Simulation summary

GaB<sub>2</sub>P<sub>3</sub> in I-4m2, No. 119
functional: GGA-PBE
effective mass of electrons: 0.34 m_e

BiNd<sub>2</sub>O<sub>2</sub> in I4/mmm, No. 139
functional: GGA-PBEsol
calculated VBM–CBM gap: 0.00 eV

ScInGa2Se6 in P-3m1
functional: HSE06 hybrid DFT
calculated VBM–CBM gap: 0.00 eV

Ga<sub>2</sub>InAlO<sub>6</sub> in P-3m1, No. 164, (0001) in-plane biaxial strain of -0.5%
functional: GGA-PBEsol
unit-cell edge length a: 3.195 Å
c: 12.02 Å
volumetric mass density: 5.893 g/cm^3
average distance from each atom to its closest neighbor: 1.958 Å
min. Ga–1NN distance: 1.845 Å
longest Ga bond length in the first coordination shell: 2.000 Å

GaAlO3 in R32
functional: SevenNet-l3i5+D3(BJ) (machine-learned potential)
formation energy: -2.50 eV/atom

ScInS<sub>3</sub>, 2D sheet
functional: DFT-LDA
conduction band minimum below the vacuum level: 6.08 eV

ReTaS<sub>4</sub> in P-6m2, No. 187
functional: GGA-PBEsol
net magnetic moment μ: 0.00 μB per atom

NbFeSb in F-43m
functional: GGA-PBEsol
atomic volume: 17.0 Å3/atom

Ca2FeTeO6 in Fm-3m
functional: GGA-PBEsol
DOS within ~0.2 eV of E<sub>F</sub>: 0.365 states/eV per atom
spin polarization P close to the Fermi level: -94.35 %
maximum atom-resolved spin moment: 3.596 μ_B

Al<sub>4</sub>CuIr in I422, No. 97
functional: DFT-LDA
DOS within ~0.2 eV of E<sub>F</sub>: 0.390 states/eV per atom

V<sub>2</sub>Hf<sub>3</sub>N<sub>5</sub> in R-3m, No. 166
functional: SevenNet-0 (machine-learned potential)
G<sub>VRH</sub>: 70.93 GPa
VRH Young's modulus: 194.9 GPa
c<sub>11</sub>: 346.7 GPa
c<sub>12</sub>: 230.9 GPa
c<sub>13</sub>: 198.7 GPa
c<sub>33</sub>: 363.8 GPa

Zr<sub>2</sub>SrCaO<sub>6</sub> in P4/mmm, No. 123
functional: GGA-PBE
effective mass of electrons: 0.52 m_e

cubic titanium trialuminide
functional: GGA-PBE
calculated VBM–CBM gap: 0.00 eV
expt.: TiAl3 (phase not stated): band gap 0 eV (metallic, no gap)

Mo2ReS5Se, sheet, -1% uniaxial strain along a shortest lattice vector
functional: GGA-PBE
DOS within ~0.2 eV of E<sub>F</sub>: 0.461 states/eV per atom
strain-induced change in total energy: 1.086 meV atom⁻¹
in-plane uniaxial stress (+ tensile, − compressive): -0.950 N/m

CuPt-ordered GaP<sub>0.5</sub>As<sub>0.5</sub>, [0001] axis strained uniaxially by +1.5%
functional: GGA-PBE
atomic volume: 22.5 Å3/atom

CuBa<sub>2</sub>O<sub>2</sub>Cl in R-3m, No. 166, (0001) in-plane biaxial strain of -2%
functional: GGA-PBEsol
atomic volume: 23.8 Å3/atom
expt.: unstrained CuBa2O2Cl (R-3m): volume 24.99 Å³/atom (diffraction)